Simulation summary

| compound | space group | method | mean atomic volume [Å^3/atom] | measured |
|---|---|---|---|---|
| PbZn5BeIn8Se20 | I-4, No. 82 | r2SCAN+rVV10 | 26.2 | - |
| Ba2Gd5Te7 | I4/mmm, No. 139 | r2SCAN | 33.8 | - |
| Ba4SiTe2 | I-42d | r2SCAN+rVV10 | 39.2 | - |
| zinc-blende magnesium telluride | - | HSEsol | 33.1 | MgTe (P63mc): volume 33.00 Å³/atom (diffraction) |
| PdCd7P16 | P1, No. 1 | r2SCANh | 22.6 | - |
| AlTaMoO6 | P21/c, No. 14 | r2SCAN+rVV10 | 10.5 | - |
| Ni2Pd4AlSi5 | Pmc21, No. 26 | r2SCAN | 13.9 | - |
| CsRbSe2 | Pmc21, No. 26 | r2SCAN+rVV10 | 34.8 | - |
| CsAgHfS3 | P21/m, No. 11 | HSE06 | 26.3 | - |
| Rb2Ba2Ni3O9 | P-6m2, No. 187 | r2SCAN+U | 17.8 | - |
| LiPbGaF6 | P-31c | r2SCAN | 13.5 | - |
| Bi2Nb5O4 | I4/mmm, No. 139 | r2SCAN+rVV10 | 17.7 | - |
| K2Ta3Ru8In2Sn5 | P4/mmm | r2SCAN+rVV10 | 18.5 | - |
| Ba7YF17 | F-43m | r2SCAN | 18.1 | - |
| BiAl(BO3)2 | R-3 | r2SCAN | 10.2 | - |
| SrTh2(CN2)2N2 | R-3m, No. 166 | r2SCAN | 16.7 | - |
| ThTe3 | P21/m | r2SCAN+rVV10 | 35.7 | - |
| Ti3N | P6322 | r2SCAN | 13.8 | - |
| HgIn31O48 | P-1, No. 2 | r2SCAN | 13.2 | - |
| TiRhZn | P-3m1 | r2SCAN | 14.4 | - |
| RuPt4 | P4/nmm | r2SCAN | 14.9 | - |
| Fe2AlC | P63/mmc, No. 194 | r2SCAN | 10.5 | - |
| Sc4Zr3WN8 | R-3m, No. 166 | r2SCAN | 11.4 | - |
| scheelite-type barium tungsten oxide | I41/a, No. 88 | r2SCANh | 16.8 | - |
| NaSr2Ru2Si2 | I4/mmm | r2SCAN | 26.0 | - |
| MoFeSn | F-43m | r2SCAN | 16.6 | - |
| pyrite-type ruthenium ditelluride | - | r2SCAN+rVV10 | 22.0 | volume 21.75 Å³/atom (diffraction) |
| Gd8Ta7WO32 | C2 | r2SCAN | 12.6 | - |
| YCu2ScTe2Se2 | R3m, No. 160 | HSE06 | 25.4 | - |
| Ag2Hg2SiSeS4 | P1 | r2SCAN | 23.7 | - |
| Cs4Li2MgHfAs4 | I-42m, No. 121 | optB86b-vdW | 29.6 | - |
| KBa2VO5 | I4/mcm, No. 140 | r2SCAN | 17.6 | - |